DFT-PBEsol run on Mg2 N4 Si1 Sn1 (I-4, tetragonal) finished: average ε∞ = 5.285
DFT (LDA) run on auricupride (AuCu3) (remark: doubtful) finished: mean Fermi velocity ⟨vF⟩ = 8.708 10⁵ m/s
DFT-PBE run on rock-salt ZrN (Fm-3m), (001) surface, 18.2 Å film finished: D(E) averaged from about 0.2 eV below to about 0.2 eV above EF = 0.312 states/eV per atom
DFT (LDA) run on silica (SiO2) (I4/mcm, tetragonal), neutral missing Si atom (V_{Si}), supercell size: 24 atoms finished: total spin magnetic moment of the cell = 4 μ_B, largest single-site spin moment (m_max) = 0.680 μ_B
DFT-PBE run on barium zincate (BaZnO2) (P3121, trigonal) finished: atomic volume = 17.6 Å^3/atom [experiment: volume = 17.00 Å³/atom (diffraction)]
PET-OMat-S (machine-learned potential) run on B2AsSb (R3m), (11-20) surface, 8.9 Å film finished: specific surface energy = 1.16 J/m2
DFT-PBE run on Hf1 Te8 W1 (P422, tetragonal) finished: D(E) averaged from about 0.2 eV below to about 0.2 eV above EF = 0.305 states/eV per atom
rSCAN run on rutile GeO2 (P42/mnm), (100) surface, 6.6 Å film finished: theoretical band gap = 2.90 eV [experiment: bulk GeO2 (rutile, P42/mnm): band gap = 4.68 eV]
PBE+D3(BJ) run on matlockite-type bismuth oxyiodide, sheet, 1 monolayer finished: ionization potential (IP) = 6.26 eV
DFT-PBEsol run on HfZr3Se4S4 (C2) (remark: doubtful: it includes the strain energy of another functional's geometry) finished: E_mix (ref. HfZr3S8 and HfZr3Se8, both C222) = 17.49 meV per atom
r²SCAN+D3(BJ) run on As2 S8 Ti1 Zn1 (C2, monoclinic), sheet, number of layers: 2 finished: electron affinity (EA) = 5.54 eV
PET-MAD-S 1.6 (machine-learned potential) run on matlockite-type SrFBr, (100) surface, 6.3-Å-thick slab finished: specific surface energy = 0.60 J/m2
EAM (force field) run on Al3 Cu1 Pt1 (P3m1, trigonal) (remark: doubtful: it relaxed to a cell whose proportions differ from the given one's by over 8%) finished: GH = 12.61 GPa, VRH Young's modulus = 36.10 GPa, single-crystal elastic constant C11 = 108.5 GPa, single-crystal elastic constant C12 = 99.77 GPa, single-crystal elastic constant C13 = 59.99 GPa, single-crystal elastic constant C33 = 130.8 GPa
DFT (LDA) run on Ge7 Sn3 (Cm, monoclinic), substitutional Sb impurity at the Sn site (Sb_{Sn}) (next to 2 Ge and 2 Sn), doped with 16.7% antimony finished: D(E) averaged from about 0.4 eV below to about 0.4 eV above EF = 0.157 states/eV per atom
DFT-PBEsol run on HfTiO4 (I41md), (110) surface, 9.4 Å film finished: average nearest-neighbor distance = 1.887 Å, film thickness measured between the outermost atomic centers = 9.016 Å, shortest nearest-neighbor distance = 1.803 Å
DFT-PBE run on Pb2 S2 Se1 Sn1 (P3m1, trigonal) finished: unit cell dimension a = 4.254 Å, c-axis lattice parameter = 10.45 Å, mass density = 6.855 g/cm^3, average nearest-neighbor distance = 2.957 Å, shortest nearest-neighbor distance = 2.946 Å
DFT (LDA) run on Fe3 Ge1 (Pm-3m, cubic), (111) surface, 4.2-Å-thick slab finished: E_vac − EF = 4.59 eV
HSE06@PBE run on α-gallium oxide, (0001) surface, 4.5-Å-thick slab finished: theoretical band gap = 4.01 eV [experiment: bulk Ga2O3 (α, corundum, R-3c): band gap = 5.1 eV]
r²SCAN+rVV10 run on zinc-blende ScN (F-43m), (110) surface, 6.8 Å film finished: theoretical direct gap Eg,dir = 2.044 eV [experiment: bulk ScN (rock-salt, Fm-3m): smallest direct gap = 2.1 eV]
DFT-PBEsol run on Al6 Cu1 Ni5 (Cmmm, orthorhombic) finished: unit cell dimension a = 4.058 Å, lattice constant b = 12.18 Å, c-axis lattice parameter = 5.781 Å, mass density = 6.033 g/cm^3, average nearest-neighbor distance = 2.475 Å, shortest nearest-neighbor distance = 2.467 Å
DFT (LDA) run on Nb8C5N (Cmmm) finished: heat of formation = -0.72 eV/atom
DFT-PBE run on Pd1 Pt1 Si2 (Pmc21, orthorhombic), (010) surface, 5.9-Å-thick slab (remark: doubtful: it includes the strain energy of another functional's geometry) finished: specific surface energy = 1.95 J/m2
DFT-PBE run on As1 Ga3 P1 Sb1 (Imm2, orthorhombic), (100) surface, 6.0-Å-thick slab finished: electron affinity (EA) = 4.69 eV
DFT-PBE run on Cu1 Fe1 O1 Se1 (P3m1, trigonal), (11-20) surface, 7.0-Å-thick slab (remark: not the ground state) finished: E_vac − EF = 5.23 eV